Calculated properties

As measured, La3In (Pm-3m) has a volume of 32.88 Å³/atom (diffraction). At the PBE+D3(BJ) level, Cu3Au-type La3In (Pm-3m) shows an average volume per atom of 31.0 Å^3/atom.

According to MACE-MPA-0 (machine-learned potential), ZnPb3 (I4/mmm) has an average volume per atom of 28.6 Å^3/atom.

According to DFT (PBEsol), β1-Ni3Si has an average volume per atom of 10.4 Å^3/atom.

At the PET-OMAD-S (machine-learned potential) level, In4N3As (Amm2) (under biaxial strain of +2% in the (010) plane) shows an average volume per atom of 18.7 Å^3/atom.

According to PET-OMat-S (machine-learned potential), LiAgIn2Te4 (I-4) has an average volume per atom of 34.6 Å^3/atom.

At the r2SCAN+SOC level, K4CdP2 (R-3m) shows an average volume per atom of 36.1 Å^3/atom.

According to PET-OMat-S (machine-learned potential), Mg4Sn3SiP8 (P3m1) has an average volume per atom of 24.7 Å^3/atom.

At the DFT (PBEsol) level, TiTaNb2N4 (P4/mmm) (under 3 GPa pressure) shows an average volume per atom of 10.1 Å^3/atom.

Measurements on WC (P-6m2) find a volume of 10.38 Å³/atom (diffraction). According to DFT (r2SCAN), WC (P63mc) has an average volume per atom of 12.5 Å^3/atom.

At the DFT (PBEsol) level, Ni3O4 (Fd-3m) (remark: not the ground state; doubtful) shows an average volume per atom of 9.2 Å^3/atom.

At the DFT (LDA) level, HgPb (R-3m) shows an average volume per atom of 25.8 Å^3/atom.

In experiments on Ge (Fd-3m), the volume is 22.63 Å³/atom (diffraction). At the PET-OMAD-S (machine-learned potential) level, R8 Ge shows an average volume per atom of 20.4 Å^3/atom.

As measured, Ta (Im-3m) has a volume of 18.06 Å³/atom (diffraction). According to SCAN, α-Ta has an average volume per atom of 17.6 Å^3/atom.

At the DFT (PBE) level, VTaCSi (R3m) shows an average volume per atom of 13.0 Å^3/atom.

According to PBE+D3(BJ), AlGaN2 (P3m1) has an average volume per atom of 15.1 Å^3/atom.

At the MACE-MPA-0 (machine-learned potential) level, LuScZr2O7 (Imma) shows an average volume per atom of 12.7 Å^3/atom.

Experiment gives unstrained Ba2MgWO6 (Fm-3m) a volume of 13.32 Å³/atom (diffraction). At the MACE-MPA-0 (machine-learned potential) level, double perovskite Ba2MgWO6 (Fm-3m) (-3% uniaxial strain along [001]) shows an average volume per atom of 13.8 Å^3/atom.

At the DFT (r2SCAN) level, Hf4C3N (Pm-3m) shows an average volume per atom of 12.2 Å^3/atom.

According to DFT (PBEsol), GaAlNP (P3m1) (uniaxial [0001] strain of +3%) has an average volume per atom of 15.3 Å^3/atom.

According to r2SCAN+rVV10, Sr3ZnFe2O6 (P4/mmm) has an average volume per atom of 13.5 Å^3/atom.

According to DFT (PBE), Nb5C2N3 (R-3m) (under biaxial strain of +1% in the (10-10) plane) has an average volume per atom of 11.2 Å^3/atom.

At the PET-OMat-S (machine-learned potential) level, CoCu (Pmm2) (under biaxial strain of -1.5% in the (001) plane) shows an average volume per atom of 11.2 Å^3/atom.

When MnN2O6 (Pa-3) is measured, the volume is 11.85 Å³/atom (diffraction). At the DFT (PBEsol) level, MnN2O6 (Pa-3) shows an average volume per atom of 12.4 Å^3/atom.

According to vdW-DF-cx, YNi2B2C (I4/mmm) has an average volume per atom of 10.7 Å^3/atom.

According to PBE+D3(BJ), Mo4Se3Te5 (Pm) (under biaxial strain of +1% in the (001) plane) has an average volume per atom of 23.0 Å^3/atom.

According to optB88-vdW, MoZr2N3 (P-3m1) has an average volume per atom of 11.6 Å^3/atom.

According to PET-OMat-S (machine-learned potential), K6PAs (P-6m2) has an average volume per atom of 37.4 Å^3/atom.

According to rev-vdW-DF2, InSbSeTe2 (R3m) has an average volume per atom of 30.1 Å^3/atom.

According to DFT (PBE), MgSn3Zn2O6 (P3m1) has an average volume per atom of 16.8 Å^3/atom.

At the DFT (PBE) level, BaCaTi2O6 (P4/mmm) (under 8 GPa pressure) shows an average volume per atom of 11.9 Å^3/atom.

In the lab, HfO2 (P21/c) shows a volume of 11.53 Å³/atom (diffraction). At the MS2 level, anatase HfO2 (I41/amd) shows an average volume per atom of 14.0 Å^3/atom.

At the DFT (r2SCAN) level, InAgSi2O6 (I-42m) (under 12 GPa pressure) shows an average volume per atom of 8.8 Å^3/atom.